Computed values

| Formula | Space group | Case | Theory | Remark | Result | measured |
|---|---|---|---|---|---|---|
| aluminium selenide | Cc | neutral Se vacancy (site 2 of 3), 30-atom cell, Al-rich | MACE-MPA-0+D3(BJ) (machine-learned potential) | - | E_f 2.19 eV | - |
| LiGaS2 | P-3m1 | - | PET-OMAD-S (machine-learned potential) | - | second-order elastic constant C44 25.09 GPa; Voigt-Reuss-Hill Poisson ratio ν_VRH 0.265; polycrystalline longitudinal sound velocity 5.648 km/s; shear sound speed (polycrystalline) 3.193 km/s; Debye temperature (elastic) 417.8 K | - |
| B2Si13Sn15 | Cm | close pair | LDA | doubtful: it includes the strain energy of another functional's geometry | pair binding energy (negative = bound) 0.282 eV | - |
| In6P3SbAs2 | P31m | - | PBEsol+D3(BJ) | doubtful: it includes the strain energy of another functional's geometry | E_mix (ref. In2PAs and In2PSb, both P3m1) -1.491 meV atom⁻¹ | - |
| B3PN2 | Cmc2_1 | - | MACE-MPA-0 (machine-learned potential) | - | volume 8.2 A^3/atom | - |
| MgZn3O4 | P3m1 | - | HSE06 | - | computed widest band gap in the vicinity of the Fermi level 2.822 eV; computed electronic gap between occupied and empty levels 2.822 eV | Mg0.25Zn0.75O (alloy, wurtzite, P63mc): band gap 3.8 eV (film, 300 K, optical absorption) |
| Ga3PAsSb | P3m1 | neutral As on the Ga site (next to 3 P and 1 Sb), 24-atom cell | LDA | - | density of electronic states g(E) within roughly 0.4 eV on either side of the Fermi level 0.104 states/eV per atom | - |
| L12 MnNi3 | Pm-3m | (111) surface, 6.2 Å film | LDA | - | net magnetic moment μ 1.41 μB/atom | - |
| SiP2O7 | P21/c | - | PBEsol | - | volume 9.5 A^3/atom | SiP2O7 (P63): volume 11.48 Å³/atom (diffraction) |
| SnPbGe2Si16 | Pm | - | GFN1-xTB (tight binding) | - | E_mix (ref. SnGeSi8 and PbGeSi8, both R3m) 3.094 meV atom⁻¹ | - |
| CsRbH2 | R-3m | - | PBE+D3(BJ) | - | volume 29.1 A^3/atom | - |
| LaBN2 | P-1 | C incorporated on the N sublattice (site 5 of 6), 1 in 12 | PBEsol | - | substitutional energy 4.18 eV | - |
| PbGe3STeSe2 | Pm | - | HSE06@PBE | - | computed energy band gap 0.34 eV | - |
| NaMgAs | P4/nmm | Ge substituting for As, 1 in 8 | PBE | - | computed widest band gap in the vicinity of the Fermi level 0.583 eV; computed electronic gap between occupied and empty levels 0.000 eV | - |
| Be3ZnSTe2Se | Cm | - | r²SCAN+rVV10 | - | E_f -0.69 eV per atom | - |
| WMoAl10 | P312 | Zn incorporated on the Al sublattice (site 1 of 5), 3.33% Zn | PBEsol | - | a-axis length 4.876 Å; c-axis lattice parameter 8.822 Å; average distance from the dopant site to its 12 nearest neighbors 2.773 Å; lattice volume change on a per-atom basis -0.150 % | - |